First-principles data

Hf$_2$S$_3$ (space group C2/m) by MACE-MPA-0 (machine-learned potential) -> cell volume per atom 19.4 A^3/atom
Al$_2$Ag$_2$S$_2$TeSe (space group P1) by rMS-RPBEl -> cell volume per atom 24.7 A^3/atom
CdO (space group I4/m) by MACE-MPA-0 (machine-learned potential) -> cell volume per atom 20.3 A^3/atom [experiment: CdO (Fm-3m): volume 12.94 Å³/atom (diffraction)]
SnTi$_3$Ba$_4$S$_{12}$ (space group I4mm) by DFT (r2SCAN) -> cell volume per atom 23.5 A^3/atom
SnBa$_3$N (space group P6$_3$/mmc) by DFT (r2SCAN) -> cell volume per atom 34.5 A^3/atom
Ga4SeS3 (space group Cm) by DFT-LDA -> cell volume per atom 21.4 A^3/atom
AlGa$_3$Sb$_3$As (space group Amm2) by DFT (r2SCAN) -> cell volume per atom 27.6 A^3/atom
PtCaGe (space group P2$_1$3) by hybrid DFT (HSE06) -> cell volume per atom 22.6 A^3/atom [experiment: PtCaGe (Pnma): volume 19.59 Å³/atom (diffraction)]
Al$_2$In$_2$As$_2$PSb (space group Cm) by DFT (PBEsol) -> cell volume per atom 26.0 A^3/atom
IrFe$_2$ (space group C2/m) by MACE-MPA-0 (machine-learned potential) -> cell volume per atom 12.8 A^3/atom
Ru2IrRhCo3 (space group Pm) by PET-OMat-S (machine-learned potential) -> cell volume per atom 12.9 A^3/atom
Ca$_2$NH (space group Fd$\bar{3}$m) by vdW-DF3-opt2 -> cell volume per atom 15.6 A^3/atom [experiment: volume 16.28 Å³/atom (293 K, diffraction)]
PbSbO$_2$I (space group Cmcm) by DFT (PBEsol) -> cell volume per atom 21.3 A^3/atom
AlAu$_3$Ni$_4$ (space group Fmmm) by DFT (PBEsol) -> cell volume per atom 13.2 A^3/atom
AuMgBaSi$_2$ (space group F222) by DFT (r2SCAN) -> cell volume per atom 21.9 A^3/atom
Ga$_3$AlSr$_6$As$_8$ (space group P1) by PET-OMAD-S+D3(BJ) (machine-learned potential) -> cell volume per atom 25.2 A^3/atom